Calculated properties

Compound, Space group, System, Method, Remark, Result, measured
Cu2FCl, P4/mmm, pressure: 8 GPa, DFT (r2SCAN), -, volume 12.7 Å³ per atom, -
MnBaSb2, I4/mmm, pressure: 2 GPa, WC, -, largest on-site spin moment 3.749 μB, "MnBaSb2 (I4/mmm): ordered moment = 3.95 μB (for Mn, at 4 K, by neutron diffraction, on a single crystal)"
NbTaK2O6, Pm, biaxially strained by -4.5% in the (001) plane, DFT (PBEsol), -, a-axis length 3.826 Å; cell length b 3.801 Å; unit cell dimension c 9.127 Å; density 5.607 g/cm3; average nearest-neighbour interatomic distance 2.045 Å; min. K–1NN distance 2.710 Å, -
Zn2CuMg, Fm-3m, -, PET-OMat-S (machine-learned potential), -, volume 14.8 Å³ per atom, -
Ta2MoHg, Fm-3m, at 4 GPa, DFT (r2SCAN), without LO-TO splitting, maximum zone-center phonon frequency (no LO-TO splitting) 203 1/cm, -
CrSe2, -, sheet, DFT (PBE), -, workfunction 5.52 eV, -
Mo6IrPt, Pm-3, -, PET-OMat-S (machine-learned potential), -, modulus of rigidity (Hill average) 77.78 GPa; aggregate Young's modulus Y (VRH) 212.0 GPa; elastic stiffness constant C11 390.2 GPa; elastic stiffness constant C12 191.1 GPa; elastic stiffness constant C44 65.90 GPa, -
BiAgS2, R-3m, "+3.6% strain along the [11-20] axis, no transverse cell relaxation", HSE06@PBE, -, calculated VBM–CBM gap 0.87 eV, "unstrained BiAgS2 (alloy, Fm-3m): band gap = 0.98 eV (295 K, UV-Vis-NIR absorption)"
MoNbO5, Amm2, -, DFT (PBE), -, formation energy from the elements -2.26 eV/atom, -
BaMg2Bi2, P-3m1, -, PBE+D3(BJ), -, formation energy from the elements -0.62 eV/atom, -
PbSeO3, P2_1/m, uniaxial strain ε = +0.5% along [100], PBE0@PBE, -, calculated minimum direct band gap 4.692 eV, unstrained PbSeO3 (P21/m): band gap = 3.17 eV
CoPtNi6, Fm-3m, -, EAM (force field), without LO-TO splitting, maximum zone-center phonon frequency (no LO-TO splitting) 312 1/cm, -